We ran PBE on the (11-20) surface of In3PAsSb (P3m1) (6.5 Å film) and found that its conduction band minimum below the vacuum level is 4.34 eV. When the neutral C vacancy (site 3 of 4) in Ti3Ta3C4N2 (P4mm, tetragonal) (48-atom cell, from the pure elements) is calculated with LDA (remark: doubtful: it includes the strain energy of another functional's geometry), the energy of formation is 1.15 eV. We ran HSE06@PBE on WMo3S8 (Pmm2) and found that its computed largest energy gap near the Fermi level is 1.367 eV and its computed gap between the highest occupied and lowest unoccupied levels is 1.367 eV. We ran PBE on Hf4Zr2AlGa (Pmm2, orthorhombic) (remark: doubtful: it includes the strain energy of another functional's geometry) and found that its excess enthalpy over a mechanical mixture of Pmm2 Hf2ZrAl and Pmm2 Hf2ZrGa is 1.596 meV atom⁻¹. Experiment gives SiO2 (Fd-3m) a volume of 15.04 Å³/atom (diffraction). We ran rigid-ion Morse (force field) on SiO2 (Fd-3m, cubic) and found that its volume per atom is 17.0 Å³ per atom. When a ZnTiO3(010) slab (Pna21, orthorhombic) (5.1 Å film) is calculated with HSE06, the conduction band minimum below the vacuum level is 2.98 eV. We ran PBEsol on a rutile VO2(001) slab (4.2 Å film) and found that its surface energy per unit area is 1.64 J m⁻². When a CuTiSn(10-10) slab (P63mc, hexagonal) (3.8 Å film) is calculated with PET-OMat-S (machine-learned potential), the surface energy per unit area is 1.37 J m⁻². We ran PBEsol on Li2TaNbO6 (R3) and found that its lattice parameter a is 5.136 Å and its unit-cell parameter c is 13.79 Å. When In2Al3As5 (C2, monoclinic) is calculated with LDA, the heat of formation is -0.39 eV per atom. When bulk Rb2PdC2 (P-3m1) is measured, the smallest direct gap is 2.77 eV (powder, diffuse reflectance). When the (11-20) surface of Rb2PdC2 (P-3m1) (8.0 Å film) is calculated with HSE06@PBE, the computed min. direct gap is 1.934 eV. When a Sr2HfTiO6(100) slab (I4/m, tetragonal) (8.5 Å film) is calculated with PBE, the conduction band minimum below the vacuum level is 3.05 eV. We ran r2SCAN on the (110) surface of tetrataenite (NiFe) (5.2 Å film) and found that its work function φ is 4.65 eV. We ran r2SCAN+rVV10 on WVS2Te2 (P-6m2, hexagonal) and found that its N(E) within ~0.4 eV of EF is 0.269 states/eV per atom, its spin polarisation in the vicinity of the Fermi level is -42.41 % and its largest on-site spin moment is 1.020 Bohr magnetons. When PtPdTe2Se2 (Pm, monoclinic) is calculated with PBEsol, the lattice parameter a is 4.907 Å, the b-axis length is 3.908 Å and the unit-cell parameter c is 6.770 Å. We ran PBE on a slab cut parallel to the (110) plane of CoFe (about 10 Å thick, with Mo for the outermost Fe) and found that its N(E) within ~0.2 eV of EF is 1.130 states/eV per atom, its spin polarisation in the vicinity of the Fermi level is -15.28 % and its largest on-site spin moment is 2.724 Bohr magnetons. In the lab, Rh (Fm-3m) shows a work function of 4.98 eV (thermionic). We ran rSCAN on the (0001) surface of hcp Rh (P63/mmc) (15.2 Å film) and found that its work function φ is 5.31 eV. When a LiTlGe(10-10) slab (P63mc, hexagonal) (7.8 Å film) is calculated with PBE (remark: doubtful: it includes the strain energy of another functional's geometry), the surface energy per unit area is 0.38 J m⁻². We ran r2SCAN on a tetragonal HfO2(100) slab (7.2 Å film) and found that its E_vac − E_VBM is 6.15 eV. We ran PBE on a substitutional C impurity at the N site (site 3 of 4) in Y6ScAlN8 (C2/m, monoclinic) (12.5% C) and found that its total spin magnetic moment of the cell is 1 Bohr magnetons and its largest on-site spin moment is 0.472 Bohr magnetons. When a substitutional O impurity at the N site in TaNbCN (Pmm2, orthorhombic) (25% O) is calculated with TPSS, the N(E) within ~0.4 eV of EF is 0.447 states/eV per atom. When a neutral Al-on-Mg antisite defect in MgMo4Al (C2/m, monoclinic) (36-atom cell) is calculated with r2SCAN+rVV10, the N(E) within ~0.4 eV of EF is 0.686 states/eV per atom. We ran PBEsol on a substitutional Cd impurity at the Zn site (next to 4 S) in Zn2SSe (P-4m2, tetragonal) (1 in 16) and found that its computed largest energy gap near the Fermi level is 1.470 eV and its computed gap between the highest occupied and lowest unoccupied levels is 1.470 eV. When a neutral In vacancy in Pt6InSb (P4/mmm) (32-atom cell) is calculated with PBE, the N(E) within ~0.4 eV of EF is 0.529 states/eV per atom. We ran PBE on a HfMoP(10-10) slab (P-62m, hexagonal) (12.0 Å film) and found that its surface energy per unit area is 2.23 J m⁻². We ran PBE on a neutral In-on-Cu antisite defect in Cu2InAl3 (Fmm2, orthorhombic) (36-atom cell) and found that its N(E) within ~0.4 eV of EF is 0.327 states/eV per atom. When a Hf2CSi(100) slab (Imm2, orthorhombic) (4.6 Å film) is calculated with PBEsol, the surface energy per unit area is 2.06 J m⁻². When the neutral Se vacancy (site 1 of 4) in NbW3Se8 (Pmm2, orthorhombic) (24-atom cell, from the pure elements) is calculated with rVV10, the energy of formation is 2.63 eV. We ran LDA on FeCoPtNi (P4mm, tetragonal) and found that its bulk modulus is 255 GPa. When K2AlInTe4 (I-42m) is calculated with PBE+D3(BJ), the average electron effective mass is 0.31 m₀. When a two-dimensional (2D) nanosheet of SnSSe (C2/m, monoclinic) (1 layer) is calculated with PBE+D3(BJ), the mean NN distance is 2.635 Å, the height difference Δz between the highest and lowest atoms is 3.263 Å, the lattice parameter a is 3.748 Å and the b-axis length is 6.475 Å. We ran PBE on the (110) surface of AgCuNiSn (F-43m) (8.9 Å film) and found that its N(E) within ~0.2 eV of EF is 0.458 states/eV per atom.